compound & symmetry & case & theory & remark & result & experimental value \\
\hline
NbVO$_5$ & Pmn2$_1$ & Mo$_{Nb}$, 12.5% Mo doping & HISS & - & calculated widest band gap in the vicinity of the Fermi level 3.521 eV; calculated electronic gap between occupied and empty levels 3.521 eV; net spin magnetic moment per cell 1 Bohr magnetons & - \\
K$_5$PdO$_2$I & P4/mmm & Ca$_{K}$ (14-fold site), sublattice concentration 1/20 & HSE06 & - & calculated widest band gap in the vicinity of the Fermi level 1.458 eV; calculated electronic gap between occupied and empty levels 0.000 eV & - \\
MgMnO$_2$ & C2/m & Li$_{i}^{×}$, 32-atom supercell & HSE06 & doubtful: the moment doesn't fit the electron count, so bands are partly filled on this k-mesh & calculated widest band gap in the vicinity of the Fermi level 2.740 eV; calculated electronic gap between occupied and empty levels 0.000 eV; net spin magnetic moment per cell 0.750 Bohr magnetons; highest spin magnetic moment among all atomic sites 4.551 Bohr magnetons & - \\
In$_2$Sb$_4$Se$_4$Te$_5$ & - & Ge$_{Sb}$ (site 2 of 4) in a sheet, sublattice concentration 1/8 & BEEF-vdW & doubtful: the cells may differ in a second way, such as a distortion that only some of them made, so their differences needn't come from the stated change & calculated widest band gap in the vicinity of the Fermi level 0.562 eV & - \\
Ga$_4$AlP$_2$As$_3$ & Imm2 & Bi$_{As}$ (site 2 of 3), sublattice concentration 1/15 & HSE12s & - & calculated widest band gap in the vicinity of the Fermi level 1.841 eV; calculated electronic gap between occupied and empty levels 1.841 eV & - \\
MgCd5Se2Te4 & P3m1 & neutral Se vacancy (site 2 of 2), 36-atom cell & DSH & - & calculated widest band gap in the vicinity of the Fermi level 1.924 eV; calculated electronic gap between occupied and empty levels 1.924 eV & - \\
Bi2O2Se & I4/mmm & Ga substituting for Bi, 25% Ga & r2SCANh & - & calculated widest band gap in the vicinity of the Fermi level 1.507 eV; calculated electronic gap between occupied and empty levels 1.507 eV & - \\
ordered InP$_{0.375}$As$_{0.625}$ & P3m1 & - & HSE03 & - & calculated widest band gap in the vicinity of the Fermi level 0.517 eV; calculated electronic gap between occupied and empty levels 0.517 eV & - \\
Ac$_2$O$_3$ & P$\bar{3}$m1 & S$_{O}$ (6-fold site), sublattice concentration 1/27 & HSE06 & - & calculated widest band gap in the vicinity of the Fermi level 4.801 eV; calculated electronic gap between occupied and empty levels 4.801 eV & - \\
gamma-TeO$_2$ & - & - & r2SCAN & - & calculated widest band gap in the vicinity of the Fermi level 3.457 eV; calculated electronic gap between occupied and empty levels 3.457 eV & TeO2 (P41212): band gap 3.58 eV (powder, 295 K, diffuse reflectance) \\
In$_2$Ga$_3$P$_3$As$_2$ & Cm & - & HSE06 & - & calculated widest band gap in the vicinity of the Fermi level 0.959 eV; calculated electronic gap between occupied and empty levels 0.959 eV & - \\
Sr$_2$CuO$_2$Br & R$\bar{3}$m & I$_{Br}$, sublattice concentration 1/4 & HSEsol & - & calculated widest band gap in the vicinity of the Fermi level 4.091 eV; calculated electronic gap between occupied and empty levels 4.091 eV & - \\